Computed values

TaGe2 (I4/mmm) (+3% uniaxial strain along [100]) was studied in rev-vdW-DF2, where its average volume per atom equals 16.9 Å³ per atom. As measured, unstrained TaGe2 (P6222) has a volume of 15.79 Å³/atom (diffraction).
CuCoMnO4 (Cmcm) was studied in PBE+U, where its unit cell dimension a equals 5.610 angstrom, its length of lattice vector b equals 8.657 angstrom and its c equals 6.251 angstrom.
Within DFT (r2SCAN), CsBa2AsBr2 (P-6m2) (remark: doubtful) is found to have a reciprocal of the direction-averaged inverse hole effective mass of 1.842 m_e.
Within DFT (PBE), HfZrCoP (P21/m) is found to have a heat of formation of -0.94 eV atom⁻¹.